DFT results

We ran PET-OMAD-S+D3(BJ) (machine-learned potential) on SeS2 [C2] (P1 order with 33% unlike pairs) (remark: doubtful: it relaxed to a cell whose proportions differ from the given one's by over 8%) and found that its volume is 20.7 Å³ per atom. We ran rev-vdW-DF2 on ordered In0.5Sc0.5N [P3m1, No. 156] (ε_[1-100] = -1%, uniaxial) and found that its volume is 15.2 Å³ per atom. We ran PBE on RuIr2NbO8 [Cmm2, No. 35] (ε_[001] = -1.6%, uniaxial) and found that its volume is 11.1 Å³ per atom. Experimentally, AuY (Pm-3m) has a volume of 22.54 Å³/atom (diffraction). When B2 AuY is calculated with BLYP, the volume is 23.7 Å³ per atom.